Simulation summary

* ZrCuSiAs-type ZnLaAsO (P4/nmm): HSE06 E$_{form}$ -2.01 eV/atom
* AlCuLi (P6$_3$/mmc): r2SCAN, from the optical spectrum plasma frequency of the conduction electrons 7.07 eV
* zinc telluride: r2SCAN+rVV10 E$_{form}$ -0.53 eV/atom [measured: formation enthalpy -28.1 kcal/mol (298 K)]
* 2H β-gallium selenide, carriers: electrons: a thermal average over PBEsol's bands (fitted to HSE06's) electron conductivity mass m*$_c$ from the HSE06 band structure 0.268 m_e
* Na2ZnSnSe4 (C2): r2SCAN+rVV10 E$_{form}$ -0.89 eV/atom
* lithium dihydrogen phosphate (Cc): r2SCAN, of the electrons alone, at long wavelengths n 1.521, birefringence 0.066
* NaPoI (P4/nmm), wavelength: 633, thickness: 10: PBE lowest principal plasma energy 0.03 eV, width of the transparency window above the lowest plasmon 1.14 eV, R(633 nm) 66 %, −ε$_1$/ε$_2$ at 633 nm 7.65, perceptual lightness L* 85, a* -1
* CuBa$_3$Li$_2$As$_3$ (P3m1): r2SCAN lightest principal electron mass 0.31 m_e, electron effective mass in the heaviest direction 0.45 m_e, conduction-band density of states effective mass 0.28 m_e, energy of the next band above the CBM at the same k-point, relative to the CBM 0.35 eV, smallest vertical gap to the next band up among states near the conduction band edge 0.31 eV, smallest principal effective mass of holes 0.29 m_e
* calcium orthoborate (R-3c): r2SCAN+rVV10 heavier-carrier mean m* 1.83 m_e, average effective mass m* of the heavier charge carrier relative to that of the lighter one 3.36
* CaSbTe$_2$ (P4/mmm): PBEsol cell volume per atom 31.0 Å3/atom
* In$_3$Cu (P4/mmm): r2SCAN net magnetic moment μ 0.00 μB/atom
* PbAs$_2$O$_6$ (P-31m): an optimally tuned hybrid (PBE-based, with a spin-orbit correction) theoretical difference between the minimum direct gap and the fundamental gap with the optimally tuned hybrid functional 0.35 eV
* HfBCl (P-3m1): r2SCAN+rVV10 solar-weighted absorptance of a planar surface 56 %, −ε$_1$/ε$_2$ at 633 nm 0.00, R(633 nm) 32 %, reflectivity difference ΔR between polarisations at λ = 633 nm 3 points
* MgCs$_3$Br$_5$ (I4/mcm): r2SCAN net magnetic moment μ 0.00 μB/atom
* SnY$_2$SbTe$_2$ (P-4m2): phonons alone in r2SCAN, at 300 K electron mean free path λ at 300 K (r2SCAN) 6.2 nm
* PdZrHfN (Cmcm): r2SCAN E$_{form}$ -1.27 eV/atom
* rock-salt lanthanum phosphide (Fm-3m): r2SCAN effective hole mass m$_h$* along the direction of largest mass 0.379 m_e, separation ΔE between the top valence band and the next lower band at the hole band edge 0.00 eV, electron Fermi surface complexity factor 5.5
* tetragonal potassium azide (I4/mcm): r2SCAN crystal density 2.07 g cm⁻³, energy relative to the most stable decomposition products -41 meV per atom, cohesive energy E$_c$ 4.00 eV/atom [measured: density 2.038 g/cm³]
* TbPd2P2 (I4/mmm): PBEsol, Reuss's bound at 300 K B$_R$ (300 K, PBEsol) 141.7 GPa
* lithium scandium tetrafluoride (I4/mcm): r2SCAN net magnetic moment μ 0.00 μB/atom
* potassium hexafluoronickelate(IV) (Fm-3m): r2SCAN+U theoretical bandgap energy 2.93 eV
* SbTe$_2$ (P-3m1): r2SCAN+rVV10 largest plasma energy ħω_p along any direction 5.11 eV, plasma frequency averaged over directions in the layer plane 4.98 eV
* bismuth selenoiodide (Pnma): HSE06 theoretical minimum vertical gap between the valence and conduction bands 2.22 eV [measured: BiSeI (Pnma): smallest direct gap 1.39 eV (film, room-temperature photoluminescence peak)]
* CdYCsSe$_3$ (Cmcm), gap: HSE06, wavelength: 589, thickness: 500: r2SCAN with spin-orbit coupling, by independent particles and with the shift to HSE06's gap, where absorption reaches 1 per μm threshold energy hν for an absorption coefficient of 1 per μm including the spin-orbit interaction 3.10 eV
* Na$_3$TeCl (Pm-3m): r2SCAN+rVV10 cell volume per atom 26.8 Å3/atom
* PaO$_5$I (Pna2$_1$): HSE06 theoretical minimum vertical gap between the valence and conduction bands 4.91 eV, theoretical band gap including spin-orbit coupling 4.39 eV
* IrRa$_2$H$_4$ (I4/mmm): phonons alone in r2SCAN, at 300 K electron mean free path λ at 300 K (r2SCAN) 20.9 nm
* Sc2Mg2Cd3Zn (P-4m2): r2SCAN room-temperature resistivity 11.9 μΩ-cm
* TaTiLaO$_6$ (P312): r2SCAN (remark: without LO-TO splitting) highest Γ-point phonon frequency 757 cm⁻¹
* Ta$_2$CTe$_2$ (P-3m1): r2SCAN+rVV10 solar-weighted absorptance of a planar surface 52 %, −ε$_1$/ε$_2$ at 633 nm 0.00, R(633 nm) 48 %
* hexagonal K3Bi (P63/mmc): r2SCAN+rVV10 theoretical bandgap energy 0.45 eV
* NaNbO$_4$H$_2$ (Pc): r2SCAN crystal density 3.66 g cm⁻³, energy relative to the most stable decomposition products 62 meV per atom, cohesive energy E$_c$ 4.99 eV/atom